{"compound": "orthorhombic AgCNS", "system": "-2% uniaxial deformation along [001]", "method": "r²SCAN", "direction-averaged hole mass m_h (harmonic mean) [mₑ]": 0.913, "strain-induced change in total energy [meV per atom]": 0.353, "applied uniaxial stress (σ > 0 for tension) [GPa]": -0.211}
{"compound": "SrAgAsS4", "space_group": "I-4", "method": "r²SCAN", "remark": "doubtful", "direction-averaged hole mass m_h (harmonic mean) [mₑ]": 5.967}
{"compound": "Zn2MgWO6", "space_group": "P2_1/c", "method": "r²SCAN", "remark": "doubtful", "direction-averaged hole mass m_h (harmonic mean) [mₑ]": 1.611}
{"compound": "ZrSn2S6", "space_group": "P-31m", "system": "P-31m ordering, 33% unlike pairs", "method": "r²SCAN+D3(BJ)", "direction-averaged hole mass m_h (harmonic mean) [mₑ]": 0.869, "E − E(P-31m order, 67% unlike pairs) [meV per atom]": -43.67}
{"compound": "ScSn2TaO6", "space_group": "Fm-3m", "method": "vdW-DF-C09", "direction-averaged hole mass m_h (harmonic mean) [mₑ]": 0.385}
{"compound": "double perovskite LiLa2TaO6", "system": "at a pressure of 12 GPa", "method": "r²SCAN", "remark": "doubtful", "direction-averaged hole mass m_h (harmonic mean) [mₑ]": 1.373}
{"compound": "ordered AlSe0.5S0.5", "space_group": "Cm", "method": "rev-vdW-DF2", "direction-averaged hole mass m_h (harmonic mean) [mₑ]": 0.470, "Hill shear modulus [GPa]": 14.53, "Young's modulus (Voigt–Reuss–Hill average) [GPa]": 36.09, "Poisson's ratio (Voigt–Reuss–Hill average)": 0.242}
{"compound": "Cs2AgBr7", "space_group": "I4/mmm", "method": "LAK", "remark": "doubtful", "direction-averaged hole mass m_h (harmonic mean) [mₑ]": 0.460}
{"compound": "cesium bismuth telluride (CsBi4Te6)", "space_group": "C2/m", "system": "biaxially strained by -1% in the (100) plane", "method": "r²SCAN", "direction-averaged hole mass m_h (harmonic mean) [mₑ]": 0.152, "strain-induced change in total energy [meV per atom]": 1.597, "average in-plane stress (tensile positive) [GPa]": -0.672}
{"compound": "RbCrSe2", "space_group": "R-3m", "method": "GGA-PBEsol", "direction-averaged hole mass m_h (harmonic mean) [mₑ]": 1.706, "Hill shear modulus [GPa]": 28.87, "Young's modulus (Voigt–Reuss–Hill average) [GPa]": 72.44, "C11 [GPa]": 93.40, "C12 [GPa]": 25.84, "C13 [GPa]": 29.77}
{"compound": "TiZr2S5Se", "space_group": "Cm", "method": "TM", "direction-averaged hole mass m_h (harmonic mean) [mₑ]": 0.306}
{"compound": "moganite (silica)", "system": "biaxially strained by +0.8% in the (010) plane", "method": "GGA-PBEsol", "remark": "doubtful", "direction-averaged hole mass m_h (harmonic mean) [mₑ]": 2.934}
{"compound": "K5AgO2Se", "space_group": "P4/mmm", "system": "+1% uniaxial deformation along [001]", "method": "PBEsol+D3", "remark": "doubtful", "direction-averaged hole mass m_h (harmonic mean) [mₑ]": 2.219}
{"compound": "Ba2SrPbS4", "space_group": "P2/m", "system": "in the unit cell of Ba2SrCaS4", "method": "r²SCAN", "remark": "doubtful", "direction-averaged hole mass m_h (harmonic mean) [mₑ]": 0.586}
{"compound": "C6H17SbN2O5", "space_group": "P-1", "system": "in the unit cell of C6H17AsN2O5", "method": "rVV10", "remark": "doubtful", "direction-averaged hole mass m_h (harmonic mean) [mₑ]": 8.287}
{"compound": "zinc telluride (ZnTe)", "space_group": "P6_422", "method": "SG4", "direction-averaged hole mass m_h (harmonic mean) [mₑ]": 0.117, "experiment": "ZnTe (zincblende, F-43m): hole mass 0.6 m_e"}
{"compound": "monoclinic tetrathiafulvalene (C6H4S4)", "system": "biaxially strained by +1% in the (001) plane", "method": "r²SCAN+D3(BJ)", "direction-averaged hole mass m_h (harmonic mean) [mₑ]": 2.194}
{"compound": "C10H12O8", "space_group": "P-1", "system": "at a pressure of 4 GPa", "method": "HLE16", "remark": "doubtful", "direction-averaged hole mass m_h (harmonic mean) [mₑ]": 5.516}
{"compound": "Rb2MgBr2Cl2", "space_group": "I4/mmm", "system": "in the unit cell of Cs2MgBr2Cl2", "method": "HSE06", "remark": "doubtful", "direction-averaged hole mass m_h (harmonic mean) [mₑ]": 2.443}
{"compound": "TiNBr", "space_group": "R-3m", "system": "+1.5% biaxial strain in the (0001) plane, other dimensions held", "method": "LDA", "direction-averaged hole mass m_h (harmonic mean) [mₑ]": 1.171, "strain-induced change in total energy [meV per atom]": 5.599, "average in-plane stress (tensile positive) [GPa]": 3.665}
{"compound": "monoclinic aluminum niobate", "system": "-1.6% uniaxial deformation along [010]", "method": "r²SCAN", "direction-averaged hole mass m_h (harmonic mean) [mₑ]": 2.876, "strain-induced change in total energy [meV per atom]": 2.886, "applied uniaxial stress (σ > 0 for tension) [GPa]": -4.756}
{"compound": "1T-platinum disulfide", "space_group": "P-3m1", "system": "+2.25% [11-20]/[0001] shear strain", "method": "r²SCAN+D3(BJ)", "remark": "doubtful", "direction-averaged hole mass m_h (harmonic mean) [mₑ]": 0.492}
{"compound": "ordered Mg2TeI1.5Br0.5", "space_group": "Cm", "method": "PBEsol+D3", "direction-averaged hole mass m_h (harmonic mean) [mₑ]": 0.394}
{"compound": "ordered Sc0.6Ga0.4N", "space_group": "I-4m2", "method": "GGA-PBEsol", "direction-averaged hole mass m_h (harmonic mean) [mₑ]": 1.048}
{"compound": "Pb2SBr2", "space_group": "R-3m", "method": "BEEF-vdW", "direction-averaged hole mass m_h (harmonic mean) [mₑ]": 0.770, "Hill shear modulus [GPa]": 8.13, "Young's modulus (Voigt–Reuss–Hill average) [GPa]": 21.10, "C11 [GPa]": 41.52, "C12 [GPa]": 13.27}
{"compound": "BeHgZnCdS4", "space_group": "Cm", "method": "BEEF-vdW", "direction-averaged hole mass m_h (harmonic mean) [mₑ]": 0.373}
{"compound": "C9H3Cl2NO2S", "space_group": "C2/c", "method": "LDA", "remark": "doubtful", "direction-averaged hole mass m_h (harmonic mean) [mₑ]": 5.183}
{"compound": "Ca3SrNb2O9", "space_group": "P-3m1", "method": "HSE06", "remark": "doubtful", "direction-averaged hole mass m_h (harmonic mean) [mₑ]": 1.785}
{"compound": "LiF5", "space_group": "I4_1/amd", "method": "r²SCAN", "remark": "doubtful", "direction-averaged hole mass m_h (harmonic mean) [mₑ]": 0.748}
{"compound": "delta-gallium selenide", "space_group": "P6_3mc", "system": "+1.2% [11-20]/[0001] shear strain", "method": "rev-vdW-DF2", "direction-averaged hole mass m_h (harmonic mean) [mₑ]": 0.193, "strain-induced change in total energy [meV per atom]": 0.100, "τ_shear [GPa]": 0.110, "experiment": "GaSe (P63mc): hole mass 1.33 m_e (film, 2 layers, in the basal plane, room-temperature ARPES)"}
{"compound": "MgZn3SeTe3", "space_group": "R3m", "system": "on the lattice of MgCd3SeTe3", "method": "SG4", "direction-averaged hole mass m_h (harmonic mean) [mₑ]": 0.184}
{"compound": "rocksaline MgWN2", "system": "(0001)-plane biaxial strain: +2%, cell clamped out of plane", "method": "MN12-L", "direction-averaged hole mass m_h (harmonic mean) [mₑ]": 0.364}